Simulation summary

We ran r²SCAN on ordered W₀.₅Mo₀.₅GeSi (Cmmm, #65) and found that its average DOS within approximately ±0.4 eV of the Fermi level is 0.148 states/eV per atom.

When the zinc-blende HgSe (110) surface (F4̄3m, #216) (13.1 Å film) is calculated with optB88-vdW, the electron affinity is 5.30 eV.

We ran PBEsol on C substituting for N (next to 1 Nb and 5 Zr) in Zr3NbN4 (Cmmm) (1 in 16) and found that its substitution energy E_sub is 1.65 eV.

We ran PBEsol on the (11-20) surface of Zr2CN (R-3m) (4.9 Å film) and found that its mean nearest-neighbor separation is 2.236 angstrom, its distance between the top and bottom atomic planes of the slab is 3.292 angstrom and its separation of the closest pair of atoms is 2.216 angstrom.

We ran PBE on Co₂PBr (P6̄m2, #187) and found that its ⟨vF⟩ is 2.070 10⁵ m/s.

We ran PBEsol on Irᵢ⁰ in face-centered cubic Ir (27-atom cell, from the pure elements) (remark: doubtful) and found that its formation enthalpy is 11.80 eV.

When zinc-blende AlAs (F4̄3m, #216) is calculated with RPBE, the volume per atom is 24.0 Å3/atom. As measured, it has a volume of 22.67 Å³/atom (diffraction).

When Tl₃AsSe₃ (R3m, #160) is calculated with r²SCAN, the a-axis length is 10.17 angstrom and the lattice parameter c is 7.117 angstrom. Experiment gives it a = 9.8, c = 7.08 Å.

We ran MACE-MPA-0 (machine-learned potential) on the SnCd₂O₄ (010) surface (Pbam, #55) (5.1 Å film) and found that its E_surf is 0.82 J/m2.

When the NiPtSi₂ (010) surface (Pmc2₁, #26) (17.4 Å film) is calculated with PBEsol, the calculated Eg is 0.00 eV.

We ran LDA on a two-dimensional (2D) nanosheet of ordered Hf₀.₅Zr₀.₅S₂ (P2/m, #10) (2 layers) and found that its electron affinity is 5.61 eV.

When a thin (001)-oriented layer of Cu (about 14 Å thick, with Co for the outermost Cu) is calculated with PBEsol, the net magnetization is 0.45 μB/atom.

When the Ni₄HfAs₂ (001) surface (P4₂/mnm, #136) (9.4 Å film) is calculated with PBE, the E_surf is 1.52 J/m2.

When L1₁-ordered CuPt is calculated with WC, the calculated Eg is 0.00 eV.

When V_B⁰ (site 1 of 2) in FeCrB₄ (P6̄m2, #187) (24-atom cell) is calculated with PBEsol, the mean outward NN displacement Δr around the defect is 0.015 angstrom and the maximum atomic displacement in the host lattice is 0.041 angstrom.

When HgKSb (P6̄m2, #187) is calculated with revPBE+D3(BJ), the volume per atom is 34.3 Å3/atom.